Experiment gives LaAlGe (I41md) a volume of 23.23 Å³/atom (diffraction). At the r2SCAN level, lanthanum aluminum germanide (I41md) shows a volume of 23.6 Å³/atom.
According to r2SCAN, Li2HgSiTe4 (I-4) has a volume of 31.1 Å³/atom.
At the r2SCAN+D4 level, AuTeBr7 (Cm) shows a volume of 38.9 Å³/atom.
At the r2SCAN+rVV10 level, CsCu2ICl2 (P21/m) shows a volume of 27.5 Å³/atom.
According to r2SCAN, BaTl6 (R-3m) has a volume of 32.5 Å³/atom.
According to r2SCAN, Na2RuONCl5 (Pmn21) has a volume of 22.5 Å³/atom.
At the PBEsol level, ScRh6Ir (Fm-3m) shows a volume of 13.9 Å³/atom.
According to r2SCAN, sodium orthovanadate (P-421c) has a volume of 13.3 Å³/atom.
At the r2SCAN+rVV10 level, Cs3ZnH5 (I4/mcm) shows a volume of 22.1 Å³/atom.
Experiment gives ZrNBr (Pmmn) a volume of 21.37 Å³/atom (diffraction). At the r2SCAN level, zirconium nitride bromide (Pmmn) shows a volume of 22.4 Å³/atom.
According to r2SCAN, LiGa3Sb2Se2 (P-4m2) has a volume of 26.2 Å³/atom.
Experiment gives NdBi2O4I (P4/mmm) a volume of 18.84 Å³/atom (diffraction). At the r2SCAN level, NdBi2O4I (P4/mmm) shows a volume of 19.3 Å³/atom.